DFT results

C22H8S6 (space group P-1, #2)
functional: HSE06+D3
cell volume per atom: 13 Å³ per atom
experiment: volume = 12.17 Å³/atom (298 K, diffraction)

Hf4PbC2Se (space group P-6m2, #187)
functional: r2SCAN+SOC
D(E) averaged from about 0.2 eV below to about 0.2 eV above E_F: 0.277 states/eV per atom

NiTaF6 (space group I4/mmm, #139)
functional: HSEsol
maximum spin magnetic moment on a single atom: 1.009 μ_B

Sn3GeO8 (space group C222, #21)
functional: SevenNet-l3i5+D3(BJ) (machine-learned potential)
B_0: 145 GPa